Computed values

LAK gives beryllium hexaaluminate (BeAl6O10) (space group No. 14) a lattice parameter a of 8.947 Å, a length of lattice vector b of 13.858 Å, a lattice constant c of 9.580 Å and an interaxial angle β of 90.02 deg.

r2SCANh predicts that vanadyl molybdate (VMoO5) (space group No. 85) has a lattice parameter a of 6.583 Å and a lattice constant c of 4.335 Å. Measurements on VMoO5 (P4/n) find a = 6.608, c = 4.265 Å.

BEEF-vdW gives hexagonal LaBr3 (space group P63/m) a lattice parameter a of 8.151 Å and a lattice constant c of 4.550 Å. Measurements on it find a = 7.965, c = 4.512 Å.

r2SCAN gives BaTiSi3O9 (space group P-6c2) an orientation-averaged shear modulus G of 61.9 GPa, a polycrystalline elastic modulus E of 159 GPa, a single-crystal elastic constant C11 of 198 GPa, a single-crystal elastic constant C13 of 83.8 GPa, a single-crystal elastic constant C44 of 59.1 GPa and a single-crystal elastic constant C66 of 64.3 GPa.

B3LYP gives Cr2GeC MAX phase (space group P63/mmc) a V/N of 12.8 Å3/atom.

HSEsol predicts that La3S4 (space group I-43d) has an orientation-averaged shear modulus G of 31.6 GPa, a polycrystalline elastic modulus E of 84.9 GPa, an isotropic Poisson's ratio of 0.344, a single-crystal elastic constant C11 of 128 GPa, a single-crystal elastic constant C12 of 72.0 GPa and a single-crystal elastic constant C13 of 72.0 GPa.

HSEsol gives 1T-zirconium diselenide (space group No. 164) (remark: the highest polar mode's) an ω_TO(Γ) of 262 cm⁻¹.

BEEF-vdW predicts that witherite (BaCO3) (space group Pnma) has a lattice parameter a of 6.636 Å, a length of lattice vector b of 5.388 Å and a lattice constant c of 8.978 Å. As measured, BaCO3 (Pnma) has a = 6.434, b = 5.316, c = 8.906 Å (diffraction, on the paper's own axes).

MS2 gives Cs2KMnF6 (space group No. 225) a net magnetic moment μ of 0.40 Bohr magnetons per atom.

optB88-vdW gives WAl4 (space group No. 8) a lattice parameter a of 5.282 Å, a length of lattice vector b of 17.855 Å, a lattice constant c of 5.251 Å and an interaxial angle β of 100.15 deg.

r2SCAN+D4 gives diindium tritelluride (In2Te3) (space group No. 44) a static dielectric constant of 12.6. In experiments on In2Te3 (F-43m), the static permittivity is 16 (298 K).

r2SCAN+D4 predicts that dipotassium sulfide (K2S) (space group No. 225) has a V/N of 33.5 Å3/atom. In the lab, it shows a volume of 33.65 Å³/atom (diffraction).